Calculated properties

Ir2 Mg1 Y3 (#123), (101)-oriented surface, 9.9 Å thick film | HSE06 | mean density of states in a window of roughly ±0.2 eV centred on EF 0.577 states/eV per atom
chalcopyrite copper indium diselenide (#122), indium-site antimony (SbIn), 25% Sb doping | HSE06 | computed largest energy gap near the Fermi level 0.469 eV | computed gap between the highest occupied and lowest unoccupied levels 0.469 eV; vs expt.: undoped CuInSe2 (chalcopyrite, I-42d): band gap 1.04 eV (single crystal, 300 K, spectroscopic ellipsometry)
Fe2 Mn1 Ni3 (#12), (100)-oriented surface, 11.1 Å thick film | PBEsol (remark: doubtful: the cells may be in different spin or electronic states, so their differences needn't come from the stated change) | DOS spin polarization near EF -26.65 % | maximum spin magnetic moment on a single atom 2.775 Bohr magnetons
Al2 In3 P5 (#8), aluminum-site lead (PbAl) (site 1 of 2), 1 out of 6 | PET-OMat-S (machine-learned potential) | energy of substitution 1.78 eV
Sc8As3Se4 (C2/m) | BLYP | mean density of states in a window of roughly ±0.4 eV centred on EF 0.531 states/eV per atom
Ba2 Pd1 Sr3 (#71), (100)-oriented surface, 4.4 Å thick film | PBEsol | WF 2.58 eV
niobium diarsenide (NbAs2) (#12), (100)-oriented surface, 8.1 Å thick film | r2SCAN | mean NN distance 2.623 Å | film thickness t from the outermost nuclear positions 6.648 Å | shortest interatomic distance 2.557 Å
strontium orthostannate (Sr2SnO4) (#64) | TASK | computed electronic band gap 4.72 eV; vs expt.: optical gap 4.6 eV (roughly, at an unstated temperature, by optical absorption)
Ag5 In4 (#2), (010)-oriented surface, 9.1 Å thick film | r2SCAN | surface energy 0.70 J/m^2
Sn4AsSeS2 (P2/m), I substituting for S (site 1 of 2), 1 in 8 | r2SCAN (remark: doubtful: the cells may differ in a second way, such as a distortion that only some of them made, so their differences needn't come from the stated change) | length of lattice vector a 7.354 Å | unit-cell edge length b 4.157 Å | cell parameter along the c axis 7.280 Å | per-atom volume change ΔV/V0 5.785 %
Cu3BiSe4 (Pmn21), Cd substituting for Cu (site 1 of 2), 1 in 12 | LDA | mean density of states in a window of roughly ±0.4 eV centred on EF 0.601 states/eV per atom
La5PSb4 (I4/mmm), (001) surface, 15.9 Å film | PBEsol | mean density of states in a window of roughly ±0.2 eV centred on EF 0.134 states/eV per atom
B2 Ti3 Zr1 (#8) | PBEsol | K0 149 GPa
Ge3 Ir4 La2 Zn1 (#115), neutral antisite germanium on the iridium sublattice (GeIr) (site 1 of 3), 30-atom simulation cell | r2SCAN | average displacement of first-nearest-neighbor atoms away from the defect site 0.070 Å | maximum displacement of a host atom from its unrelaxed position 0.072 Å
Cd2 Ge1 P4 Sn1 (#82) | PET-MAD-S 1.6 (machine-learned potential) | lowest zone-center optical phonon frequency (negative if imaginary) 62.49 cm^-1
Ag7 Co9 (#156) | r2SCAN (remark: doubtful: it includes the strain energy of another functional's geometry) | enthalpy of formation 0.28 eV/atom
C1 Ga2 V6 (#139) | r2SCAN | mean atomic volume 12.7 Å³ per atom
CrB-type NbB (Cmcm), P substituting for B, 1 in 14 | r2SCAN+SOC (remark: doubtful: it includes the strain energy of another functional's geometry) | energy of substitution 0.74 eV
SrGa2Al (Pnma), (001) surface, 5.7 Å film | HSE06 | computed electronic band gap 0.00 eV
Mg2Si3O8 (C2/m), (110) surface, 9.4 Å film | PBEsol | surface energy 1.35 J/m^2
Al4 As1 P3 (#156), arsenic-site antimony (SbAs), 1 out of 4 | r2SCAN+rVV10 (remark: doubtful: it includes the strain energy of another functional's geometry) | energy of substitution 1.33 eV
Sc2IrCoGa4 (Amm2), (010) surface, 6.1 Å film | BLYP | WF 3.58 eV
Co1 Mo3 V4 (#123), molybdenum-site niobium (Nb_Mo) (8-fold site), 1 out of 12 | PBEsol | mean density of states in a window of roughly ±0.4 eV centred on EF 0.968 states/eV per atom | DOS spin polarization near EF 7.72 % | net spin magnetic moment per cell 3.758 Bohr magnetons | maximum spin magnetic moment on a single atom 0.866 Bohr magnetons
TiCoAl (P-62m), (10-10) surface, 19.9 Å film | PBEsol | WF 4.44 eV
Ag4 Au1 Cu2 In2 (#8) | r2SCAN | mean atomic volume 17.0 Å³ per atom
Ba2 O6 Se1 Sr1 (#225), oxygen-site arsenic (AsO), 1 out of 24 | HSE06 | computed largest energy gap near the Fermi level 1.768 eV | computed gap between the highest occupied and lowest unoccupied levels 0.836 eV | net spin magnetic moment per cell 1 Bohr magnetons | maximum spin magnetic moment on a single atom 0.363 Bohr magnetons
Ta2W5 (R-3m) | rMS-RPBEl | mean density of states in a window of roughly ±0.2 eV centred on EF 0.371 states/eV per atom
Al1 O5 Sr1 V1 (#15), neutral vanadium monovacancy (v_V), 32-atom simulation cell | r2SCAN | computed largest energy gap near the Fermi level 1.474 eV | computed gap between the highest occupied and lowest unoccupied levels 0.654 eV
Ti3Zn3N (Fd-3m) | LDA | mean density of states in a window of roughly ±0.4 eV centred on EF 0.741 states/eV per atom
Ga4 Ni3 Sr3 (#160), (11-20)-oriented surface, 5.1 Å thick film | PBEsol | mean density of states in a window of roughly ±0.2 eV centred on EF 0.887 states/eV per atom
Ni2 Sn3 (#167) | LDA | lowest zone-center optical phonon frequency (negative if imaginary) 51.88 cm^-1
S7 Si4 Te1 (#1) | rev-vdW-DF2 | K0 15 GPa